Calculated properties

According to r²SCAN+rVV10, the (0001) surface of Tl2Se (space group R-3m) has an ionization potential of 3.76 eV.
According to r²SCAN+rVV10, Hg$_3$Mo$_8$Se$_{16}$ (space group R3m) has a magnetic moment of 0.00 μB/atom.
At the r2SCAN level, In$_7$SnO$_{12}$ (space group R$\bar{3}$) shows an enthalpy of formation of -1.78 eV per atom.
According to r2SCAN, a CsTlBa$_2$V$_2$O$_8$(101) slab (space group P2$_1$) has an ionization potential of 5.36 eV.
At the HSE06 level, Sn$_3$WO$_6$ (space group P$\bar{1}$) shows a cell volume per atom of 17.5 Å^3/atom.
At the r2SCAN level, Mo$_8$O$_{15}$N (space group P1) shows a density ρ of 6.43 g/cm^3, an E$_{hull}$ (compound itself excluded from the hull) of 27 meV per atom, an atomisation energy per atom of 5.83 eV per atom and an electronic DOS g(E$_F$) of 0.24 per eV per atom.
According to r2SCAN, Ti$_7$TaC$_8$ (space group Fm$\bar{3}$m) has a computed band gap E$_g$ of 0.00 eV.
According to r²SCAN with spin-orbit coupling, Bi$_2$Sb$_2$C$_3$H$_6$Te$_5$Cl$_2$ (space group P1) has a r2SCAN spin splitting at the valence band maximum of 9 meV, a spin splitting at the bottom of the conduction band with the r2SCAN meta-GGA of 20 meV, a linear spin-splitting coefficient at the conduction band minimum (r2SCAN) of 0.66 eV Å, a r2SCAN Rashba fraction of the CBM spin texture of 100 % and a proportion of conduction band edge spin polarization along one axis, r2SCAN meta-GGA of 51 %.
According to Boltzmann equation in r²SCAN, Cu$_2$InAlSe$_4$ (space group I$\bar{4}$) has a wave-like tunneling fraction of the lattice thermal conductivity at 300 K from the Boltzmann transport equation with r2SCAN of 2.14 %, a highest-to-lowest directional ratio of lattice thermal conductivity κ$_l$ at 300 K obtained by solving the BTE with r2SCAN force constants of 1.04, a r2SCAN BTE phonon thermal conductivity κ$_{ph}$ in the direction of poorest heat conduction at 300 K of 5.07 W/mK, a mean relative spectral width of the phonon modes at 300 K from Boltzmann transport theory at the r²SCAN level of 2.41 % and a lattice thermal conductivity (κ$_{xx}$ + κ$_{yy}$ + κ$_{zz}$)/3 at 300 K in r2SCAN of 5.1 W/mK.
According to r2SCAN, FeNi$_2$ (space group I4$_1$/amd) has a magnetic moment of 1.48 μB/atom. In experiments on FeNi2 (alloy, Fm-3m), the saturation moment per atom is 1.444 μB (2 K, SQUID).
According to r2SCAN, Na$_3$Li$_3$As$_2$ (space group Cmce) has an enthalpy of formation of -0.67 eV per atom.
At the HSE06 level, Mg$_2$Cr$_2$VO$_2$(PO$_4$)$_3$ (space group P1) (temperature: 600) (remark: without scattering by spins) shows a lattice contribution to the thermal conductivity at 600 K, maximum over all directions (Boltzmann transport, HSE06) of 2.85 W/mK, a direction-averaged LTC in the isotopically pure limit at 600 K (phonon BTE at the HSE06 level) of 2.58 W/mK, a κ$_{ph}$(600 K) along a from HSE06 Boltzmann transport calculations of 2.80 W/mK, a lattice contribution to the thermal conductivity along b at 600 K (Boltzmann transport, HSE06 hybrid functional) of 2.74 W/mK and a HSE06 lattice thermal conductivity κ$_{lat}$ in the c direction at 600 K from the phonon Boltzmann equation of 2.32 W/mK.
According to Boltzmann equation in PET-MAD, on a structure that the potential relaxed and DFT didn't, ZnBeGeS$_4$ (space group I$\bar{4}$) (temperature: 300, grain: 20) has a coherence fraction κ$_C$/κ$_L$ at 300 K (MLIP, BTE) of 1.00 %, a 4-phonon scattering normalised by total scattering for heat-transporting modes at 300 K (phonon Boltzmann equation, MLFF) of 5.0 %, a phonon mean free path at 50% cumulative lattice thermal conductivity at 300 K (BTE, machine-learning potential) of 135.1 nm, a 300 K lattice thermal conductivity (LTC) along a from the Peierls–Boltzmann equation using a machine-learned potential of 14.77 W/mK, a lattice thermal conductivity along the b axis at 300 K from the Boltzmann transport equation with a machine-learning potential of 14.77 W/mK and a κ$_L$ along c at 300 K (MLIP-BTE) of 14.27 W/mK.
At the Meep, on r²SCAN+rVV10 with the gap of G₀W₀@r²SCAN level, ZnIr$_2$Te$_4$ (space group Fd$\bar{3}$m) (gap: G0W0, wavelength: 365, period: 100, width: 30, height: 150) shows a 365 nm extinction ratio as a wire-grid polarizer of 30.9 dB and a wire-grid polarizer transmittance at 365 nm of 65 %.
According to r²SCAN+rVV10, Cu4Se3S (space group P63/mmc) has a density ρ of 5.81 g/cm^3, an E$_{hull}$ (compound itself excluded from the hull) of 7 meV per atom, an atomisation energy per atom of 3.68 eV per atom and an electronic DOS g(E$_F$) of 0.32 per eV per atom.
According to r²SCAN's bands fitted to HSE06's (with spin-orbit coupling), Au$_4$WO$_5$ (space group I$\bar{4}$) (temperature: 600, bands: hse06, carriers: holes, doping: 19) has a band gap used in the calculation (HSE06 with spin-orbit coupling) of 2.33 eV.
According to r2SCAN, WON (space group P21/c) has a cell volume per atom of 11.2 Å^3/atom.
According to r2SCAN, the (110) surface of Li2Cd3GeTe4S2 (space group P1) has a surface energy γ of 0.30 J m-2.
According to DD-r²SCANH, MgCo$_2$S$_4$ (space group Fd$\bar{3}$m) has an excess of the smallest direct bandgap over the fundamental bandgap at the DD-r2SCANH level of 0.45 eV.
According to r2SCAN, Ca2MgIrO6 (space group P21/c) has a maximum local moment m$_{max}$ of 1.14 μB, a μ$_{0M}$ of 0.00 T and an E(lowest non-FM order) − E(FM) of -53 meV per magnetic atom.
At the HSE06+D3 level, As$_2$Te$_2$S (space group R$\bar{3}$m) shows a magnetic moment of 0.00 μB/atom.
At the r2SCAN level, MgCu$_2$ (space group Fd$\bar{3}$m) shows a plasma frequency anisotropy ω$_p$,mid/ω$_p$,max along the principal axes of 1, a flat-surface absorptance averaged over the solar spectrum of 18 %, a light transmittance τ$_v$ of a layer of thickness 10 nm under daylight illumination of 38 %, a plasmonic figure of merit −ε′/ε″ at 800 nm of 5.16, an optical reflectance for 800 nm light of 93 % and a ΔR between polarizations at 800 nm of 0 points.
According to r2SCAN, NdZn$_4$ (space group Cmcm) has a cell volume per atom of 18.5 Å^3/atom.
At the r2SCAN level, LiMgGa (space group Pnma) shows a cell volume per atom of 17.6 Å^3/atom.
According to strained cells' stresses (r²SCAN+U), AgCu$_3$O$_2$ (space group Ibam) (temperature: 900, bands: hse06, carriers: electrons, doping: 19) has a longitudinal elastic stiffness given to AMSET of 112 GPa.
At the r2SCAN level, a VMn$_2$Co$_3$Ge$_3$(011) slab (space group Pnma) shows a WF of 4.50 eV.
According to r²SCAN+U, Ba$_4$SrFeSb$_2$O$_{12}$ (space group I4/mmm) has a cell volume per atom of 14.6 Å^3/atom.
At the HSE06 level, OsAs$_4$ (space group P2$_1$/c) (carriers: electrons) shows a smallest vertical energy difference, up to 5 eV, between the electron band and the next band near the conduction band edge in HSE06 of 1.07 eV.
According to r2SCAN, MgTi$_2$O$_5$ (space group Cc) has an electronic part of the relative permittivity (ε$_{el}$) of 5.04, a lowest optical phonon frequency at Γ of 130 cm-1, a maximum zone-center phonon frequency with LO-TO splitting of 874 cm-1, a wavenumber of the lowest infrared-active vibration of 130 cm-1 and a static birefringence of 1.39.
According to r2SCAN, Be3Ti4N6 (space group R3m) has a magnetic moment of 0.00 μB/atom.
According to linear response in r²SCAN, ZrNb$_2$C$_3$ (space group Immm) (spin-orbit: if heavy) has a λ$_e$-ph of 0.75.
At the r2SCAN level, BaSiN2 (space group Cmce) shows a rigidity modulus of 41 GPa and a Young's modulus of 108 GPa.